Computed values

r²SCAN run on Mg2CrGa3 (Cmcm) finished: average volume per atom = 17.2 Å3/atom
HSE run on ZrO2 (C2/m) finished: average volume per atom = 14.7 Å3/atom; vs observed: ZrO2 (P21/c): volume = 11.73 Å³/atom (298 K, diffraction)
r²SCAN run on TiV3 (Fm-3m) finished: average volume per atom = 14.9 Å3/atom
HSE run on AlZnAsSe (Pmn21) finished: average volume per atom = 23.0 Å3/atom
r2SCAN+rVV10 run on NbLaSi (P4/nmm) finished: average volume per atom = 23.1 Å3/atom
HSE run on baddeleyite-type ScOF finished: average volume per atom = 11.5 Å3/atom; vs observed: volume = 11.46 Å³/atom (diffraction)
r2SCAN+rVV10 run on CuSbS3 (R-3) finished: average volume per atom = 20.7 Å3/atom
HSE run on AlK3O3 (C2/m) finished: average volume per atom = 17.4 Å3/atom